formula & symmetry & theory & remark & E$_{form}$ [eV per atom] & experiment \\
\hline
CsLiHgSe$_2$ & I$\bar{4}$m2 & RPA@r2SCAN & - & -1.0 & - \\
ScHf2B6 & P6/mmm & r2SCAN+rVV10 & doubtful: it includes the strain energy of another functional's geometry & -1.1 & - \\
Zr$_6$CN$_5$ & P4/mmm & WC & doubtful: it includes the strain energy of another functional's geometry & -1.8 & - \\
ScGaN2 & P4mm & PET-OMat-S (machine-learned potential) & - & -1.0 & - \\
CsZnSbBr$_5$Cl & P1 & PBEsol & - & -1.1 & - \\
ReAlSn & I4mm & RPA@r2SCAN & - & -0.1 & - \\
In$_3$NAs$_2$ & I$\bar{4}$m2 & LDA & - & 0.0 & - \\
RbSnAs & P3m1 & vdW-DF & - & -0.5 & - \\
ScHfRuCu & F$\bar{4}$3m & r2SCAN & - & -0.5 & - \\
Au$_2$AgGa & I4/mmm & MS2 & doubtful: it includes the strain energy of another functional's geometry & -0.1 & - \\
MgCdZnS$_3$ & P3m1 & PBEsol & - & -0.9 & - \\
SrRuCdH6 & Cm & PET-OMAD-S+D3(BJ) (machine-learned potential) & - & -0.4 & - \\
MgCdHf2O6 & Amm2 & MACE-MPA-0 (machine-learned potential) & - & -2.9 & - \\
ZnAs$_2$ & I4$_1$22 & PBEsol & - & -0.1 & ZnAs2 (P21/c): formation enthalpy = -73.61 kJ/mol (emf of a molten-salt cell) \\
Pt$_2$AgZn & Pmmm & PBEsol & - & -0.2 & - \\
NbWIrCu & Pmm2 & HSE06 & doubtful: it includes the strain energy of another functional's geometry & -0.1 & - \\
Ti$_6$Zn$_2$C & P$\bar{6}$2m & LDA & - & -0.3 & - \\
ScHf3Zr2 & P-62m & r2SCAN & - & 0.0 & - \\
Mg$_3$AgGa$_2$Al$_3$ & P$\bar{6}$2m & vdW-DF3-opt1 & - & -0.2 & - \\
AgInAu & Ima2 & AM05 & doubtful: it includes the strain energy of another functional's geometry & -0.1 & - \\
PbBi$_2$S$_4$ & R$\bar{3}$m & rVV10 & - & -0.6 & - \\
SnHg4S2Te3 & Cm & r2SCAN-L & - & -0.1 & - \\
GaAsS4 & I-4 & optB88-vdW & doubtful: it includes the strain energy of another functional's geometry & -0.4 & - \\
In2GaAs3 & I-4m2 & LDA & - & -0.2 & - \\
AuCuZn & P3m1 & HSE06 & - & -0.1 & - \\
K$_3$Na$_3$SbAs$_2$H$_3$ & R3 & r2SCAN+D3(BJ)-ATM & doubtful: it includes the strain energy of another functional's geometry & -0.4 & - \\
FeNi$_5$Ga$_2$ & I4/mmm & PET-OMat-S (machine-learned potential) & - & -0.2 & - \\
SnSi$_5$C$_6$ & P3m1 & rev-vdW-DF2 & doubtful: it includes the strain energy of another functional's geometry & 0.0 & - \\
LiInC & F-43m & PET-OMat-S+D3(BJ) (machine-learned potential) & - & 0.3 & - \\
KGaH & R$\bar{3}$m & LDA & doubtful: it includes the strain energy of another functional's geometry & -0.3 & - \\
In$_2$Sb$_2$TeS$_3$Se$_2$ & Pm & HSE06+D3(BJ) & - & -0.3 & - \\
VPd & Pmma & r2SCAN & - & -0.2 & - \\